Simulation summary

With rVV10, we obtain for trigonal Ge1 S4 Se6 Sn4 in P3m1 (remark: without LO-TO splitting) a highest zone-center phonon frequency of 303 cm-1.

Calculations on Mg2CdZn2Se5 in R3m with r2SCAN meta-GGA yield a lowest optical phonon at the zone centre (negative if imaginary) of 27.22 cm⁻¹.

With DFT-LDA, we obtain for monoclinic S1 Se3 Ti2 in Pm (+3% uniaxial strain along [100], other dimensions held) a density of states within about 0.2 eV of the Fermi level of 0.266 states/eV per atom.

With DFT (PBEsol), we obtain for tetragonal Cu1 In1 Sb1 in P4/nmm an elastic constant C33 of 119.4 GPa, an elastic constant C44 of 14.66 GPa, a Drude plasma energy (mean over directions) of 7.260 eV, a resistivity times mean free path, ρλ (mean over directions) of 10.91 10⁻¹⁶ Ω m², a resistivity times mean free path, ρλ (in the basal plane) of 10.32 10⁻¹⁶ Ω m² and a resistivity times mean free path, ρλ (along c) of 12.33 10⁻¹⁶ Ω m².

With AM05, we obtain for cubic Nb3 Ru1 in Fm-3m (at 10 GPa) (remark: without LO-TO splitting) a highest zone-center phonon frequency of 255 cm-1.

Calculations on monoclinic Ca5 S1 Se1 Te3 in Cm (on the lattice of Sr5Te3SSe) with HSE06 hybrid DFT yield a calculated band gap of 2.72 eV.

Calculations on Si in Cmcm with CHGNet 0.3.0 (machine-learned potential) yield a volume of 15.2 Å³/atom. In experiments on Si (Fd-3m), the volume is 20.02 Å³/atom (diffraction).

With DFT (PBEsol), we obtain for rhombohedral C2 Mo1 V1 in R3m (on the lattice of TiMoC2) a density of states within about 0.2 eV of the Fermi level of 0.529 states/eV per atom, a mean Fermi velocity of 3.486 10⁵ m/s, a Drude plasma energy (mean over directions) of 4.202 eV, a Drude plasma energy (in the basal plane) of 3.852 eV, a Drude plasma energy (along c) of 4.827 eV and a resistivity times mean free path, ρλ (mean over directions) of 10.47 10⁻¹⁶ Ω m².